{"formula": "Ge7Si", "sg": "P-43m, no. 215", "xc": "DFT-LDA", "energy of formation [eV per atom]": 0.01}
{"formula": "Hf4IrSi8Zr3", "sg": "Pm, no. 6", "xc": "DFT (PBEsol)", "energy of formation [eV per atom]": -0.83}
{"formula": "wurtzite ZnS", "sg": "P63mc", "xc": "PET-OMat-S (machine-learned potential)", "energy of formation [eV per atom]": -0.82, "experiment": "ZnS (zincblende, F-43m): formation enthalpy = -206 kJ/mol, or -1.068 eV/atom (298.15 K)"}
{"formula": "CN5Ti6", "sg": "P2/m, no. 10", "xc": "BLYP", "remark": "doubtful: it includes the strain energy of another functional's geometry", "energy of formation [eV per atom]": -1.78}
{"formula": "CSnTeZn", "sg": "R3m, no. 160", "xc": "PBE+D3", "remark": "doubtful: it includes the strain energy of another functional's geometry", "energy of formation [eV per atom]": 0.38}
{"formula": "Cs2I2Ni3P2", "sg": "Fmm2, no. 42", "xc": "DFT (PBE)", "remark": "doubtful: it includes the strain energy of another functional's geometry", "energy of formation [eV per atom]": -0.47}
{"formula": "CdSe3Zn2", "sg": "P6_3mc, no. 186", "xc": "MACE-MPA-0+D3(BJ) (machine-learned potential)", "energy of formation [eV per atom]": -0.63}
{"formula": "Al2AsIn2Sb3", "sg": "Amm2, no. 38", "xc": "MACE-MPA-0 (machine-learned potential)", "energy of formation [eV per atom]": -0.17}
{"formula": "Ta2MoC3", "sg": "C2/m", "xc": "r2SCAN+rVV10", "remark": "doubtful: it includes the strain energy of another functional's geometry", "energy of formation [eV per atom]": -0.46}
{"formula": "MoS2Se2W", "sg": "Cm, no. 8", "case": "freestanding sheet, 1-layer slab", "xc": "MACE-MPA-0+D3(BJ) (machine-learned potential)", "energy of formation [eV per atom]": -0.71}
{"formula": "ZrSn2PtSe8", "sg": "P2/m", "case": "sheet, 1 layer", "xc": "DFT (PBEsol)", "remark": "doubtful: it includes the strain energy of another functional's geometry", "energy of formation [eV per atom]": -0.54}
{"formula": "As3Ca2Cs4Rb", "sg": "I4/mmm, no. 139", "xc": "PET-MAD-S 1.6+D3(BJ) (machine-learned potential)", "energy of formation [eV per atom]": -0.73}
{"formula": "AlAs4B2Ga", "sg": "P-42m, no. 111", "xc": "PET-MAD-S 1.6 (machine-learned potential)", "energy of formation [eV per atom]": -0.11}
{"formula": "alpha-quartz germania", "sg": "P3_221, no. 154", "xc": "DFT (PBE)", "energy of formation [eV per atom]": -1.59, "experiment": "formation enthalpy = -550 kJ/mol, or -1.9 eV/atom (298 K, thermochemical tables)"}
{"formula": "CdMgSe2", "sg": "R3m, no. 160", "xc": "MACE-MPA-0+D3(BJ) (machine-learned potential)", "energy of formation [eV per atom]": -0.91}
{"formula": "InGaAs2", "sg": "P3m1", "xc": "DFT (PBE)", "remark": "doubtful: it includes the strain energy of another functional's geometry", "energy of formation [eV per atom]": -0.24}
{"formula": "Cu9Ni", "sg": "P-6m2, no. 187", "xc": "DFT-LDA", "remark": "doubtful: it includes the strain energy of another functional's geometry", "energy of formation [eV per atom]": 0.03}
{"formula": "CaO6PbTi2", "sg": "I-42m, no. 121", "xc": "DFT-LDA", "energy of formation [eV per atom]": -3.21}
{"formula": "MgZnO2", "sg": "Pmc21", "xc": "DFT (PBE)", "energy of formation [eV per atom]": -2.06}
{"formula": "O3Rb2Sn2", "sg": "R-3m, no. 166", "xc": "PBE+D3(BJ)", "energy of formation [eV per atom]": -1.49}
{"formula": "Hf2ZrSnSe8", "case": "sheet", "xc": "MACE-MPA-0 (machine-learned potential)", "energy of formation [eV per atom]": -1.07}
{"formula": "Ga3Sn", "sg": "Cm", "xc": "PET-OMat-S (machine-learned potential)", "energy of formation [eV per atom]": 0.04}
{"formula": "TaSnSe4", "sg": "P2/m", "xc": "PBE+D3(BJ)", "energy of formation [eV per atom]": -0.55}
{"formula": "Sn2S3Te", "sg": "R-3m", "xc": "DFT (PBE)", "energy of formation [eV per atom]": -0.29}